Simulation summary

Within DFT (PBEsol), CsTcF6 in R-3m (remark: doubtful: a missing or small moment may come from starting with too little spin, or none) is found to have an enthalpy of formation of -2.33 eV/atom.
ordered CaHf0.5Ti0.5O3 in I4/m, #87 (+2.4% uniaxial strain along [100], other dimensions held) was studied in r2SCAN meta-GGA, where its ΔE vs. the undeformed cell equals 5.514 meV per atom and its axial stress under uniaxial loading (tensile positive) equals 6.413 GPa.
Within HSE06 hybrid DFT, Ca4CoNi3Ga8 in Cm is found to have an average DOS within approximately ±0.4 eV of the Fermi level of 0.391 states/eV per atom.
FeCo2Ni in P4/mmm was studied in DFT (PBEsol), where its volumetric mass density equals 9.114 g/cc, its mean nearest-neighbour distance equals 2.459 angstrom, its length of lattice vector a equals 3.478 angstrom, its c lattice constant equals 3.501 angstrom and its mean distance between the iron site and the 12 closest atoms equals 2.465 angstrom.
Within GLLB-SC, Zn2PN3 in Cmc21, #36 (+2.4% uniaxial strain along [100]) is found to have an electron band mass of 0.33 m0.
PuSb in P63/mmc, #194 was studied in DFT (PBEsol), where its magnetic moment equals 2.51 μB per atom. As measured, PuSb (Fm-3m) has a saturation moment per atom of 0.335 μB (magnetization along the easy [100] axis).
Within r2SCAN meta-GGA, TiAl2 in Cmmm is found to have a length of lattice vector a of 3.914 angstrom, a lattice parameter b of 12.08 angstrom, a c lattice constant of 3.990 angstrom, a volumetric mass density of 3.587 g/cc, a mean nearest-neighbour distance of 2.720 angstrom and a shortest bond length from Ti to its first coordination sphere of 2.720 angstrom. Measurements on TiAl2 (Cmmm) find a = 3.959, b = 12.094 Å (diffraction, on the paper's own axes). Measurements on TiAl2 (I41/amd) find a density of 3.512 g/cm³ (X-ray density).
Within vdW-DF, SrCaZnP2 in Cmc21, #36 (remark: doubtful: it includes the strain energy of another functional's geometry) is found to have an enthalpy of formation of -1.13 eV/atom.
Ca2MnS3 in P-3m1, #164 was studied in DFT (PBEsol) (remark: not the ground state), where its reciprocal of the direction-averaged inverse hole effective mass equals 0.522 m0, its Voigt–Reuss–Hill shear modulus equals 39.32 GPa, its Hill Young's modulus E_H equals 99.36 GPa, its elastic stiffness constant C11 equals 119.9 GPa, its elastic stiffness constant C12 equals 46.13 GPa and its elastic stiffness constant C13 equals 45.59 GPa.
Within SevenNet-l3i5 (machine-learned potential), Os2BC in P-6m2, #187 is found to have an elastic stiffness constant C44 of 88.45 GPa, a Poisson's ratio (Voigt–Reuss–Hill average) of 0.379, a v_L (polycrystal) of 5.588 km/s, a polycrystalline transverse sound velocity of 2.470 km/s and a Debye temperature from elastic constants of 380.4 K.
Within HSE06 hybrid DFT, Ba2CaB6O12 in R-3, #148 is found to have a calculated minimum direct energy gap of 7.053 eV and a median energy of optical excitations of 13.98 eV.
YFe2Al2 in I4/mmm (spins ferromagnetic) was studied in HSE06 hybrid DFT (remark: doubtful: the cell isn't fully relaxed), where its average DOS within approximately ±0.4 eV of the Fermi level equals 0.563 states/eV per atom, its spin polarization near the Fermi level equals -18.15 % and its maximum local spin moment equals 2.754 μB.
ordered Ba2.5Sr1.5CaZn in I4mm, #107 (I4mm order with 47% unlike pairs) was studied in r2SCAN+SOC, where its average DOS within approximately ±0.4 eV of the Fermi level equals 1.147 states/eV per atom.
Within r2SCAN meta-GGA, Pd6MnNiS8 in P2/m, #10 (+1% uniaxial strain along [100]) is found to have an average volume per atom of 17.3 A^3/atom.
tetradymite-type Bi2Se2Te was studied in DFT-LDA, where its strong-absorption onset (α = 10 μm⁻¹) equals 1.203 eV, its optical reflectivity at a wavelength of 589 nm equals 62.56 %, its n(589 nm) equals 5.434, its Im(ñ) at 589 nm equals 4.082, its n(193 nm) equals 1.035 and its Im(ñ) at 193 nm equals 1.206.
Within DFT (PBEsol), K2CeAg2S4 in C2/m, #12 (-1.5% uniaxial strain along [001]) is found to have a calculated minimum direct energy gap of 0.534 eV.